Crystal	Space group	Case	Functional	Remark	Result	experimental value
MnZnS2	Cm	-	PBEsol	-	average volume per atom 19.5 Å³ per atom	-
MoMnGe2	P21, monoclinic	(001)-plane biaxial strain: +2%, cell clamped out of plane	PBE	-	theoretical bandgap energy 0.00 eV	-
GeZnO2	Cmmm, orthorhombic	-	PBE	-	min. optical phonon freq. at Γ (imag. as negative) -180.9 cm⁻¹	-
TiCuCd2	P4/mmm, tetragonal	16 GPa	PBEsol	-	average volume per atom 15.2 Å³ per atom	-
Mo3TaN4	P2/m, monoclinic	-	LDA	doubtful: it includes the strain energy of another functional's geometry	ΔHf -0.98 eV per atom	-
Ir3Gd2Si5	Ibam, orthorhombic	-	PBE+U	-	unit-cell edge length a 10.01 Å; b 11.54 Å; unit-cell edge length c 5.868 Å	-
Zn5MgS4Te2	P3m1, trigonal	-	PBEsol	-	unit-cell edge length a 3.970 Å; unit-cell edge length c 19.86 Å; ρ 4.500 g/cm3; nearest-neighbor distance averaged over all atoms 2.397 Å; shortest Te nearest-neighbour distance 2.552 Å; d_max from Te to its first coordination shell 2.771 Å	-
Sn3TiO8	Immm, orthorhombic	-	PBE	-	average volume per atom 12.1 Å³ per atom	-
tetragonal TiSrO3	-	(001) biaxial strain, ε = -1.5%	PBEsol	-	unit-cell edge length a 5.414 Å; unit-cell edge length c 7.902 Å; ρ 5.263 g/cm3; nearest-neighbor distance averaged over all atoms 2.070 Å; shortest O nearest-neighbour distance 1.930 Å; d_max from O to its first coordination shell 1.976 Å	unstrained TiSrO3 (I4/mcm): a = 5.507, c = 7.796 Å (50 K); unstrained TiSrO3 (Pm-3m): density = 5.122 g/cm³ (293 K)
MoSSe	-	sheet	GFN1-xTB (tight binding)	-	mean in-plane stiffness (2D Young's modulus) 36.01 N/m	-
D03 AlFe3	-	-	LDA	-	mean carrier speed at the Fermi energy 2.616 10⁵ m/s; maximum spin magnetic moment on a single atom 2.384 μ_B	ordered moment = 2.14 μB (ordered bcc, for Fe, Fe site with eight Fe neighbours)
K2SeBr6	Fm-3m	-1% uniaxial strain along [111]	HSE06@PBE	-	theoretical direct band gap 2.705 eV	-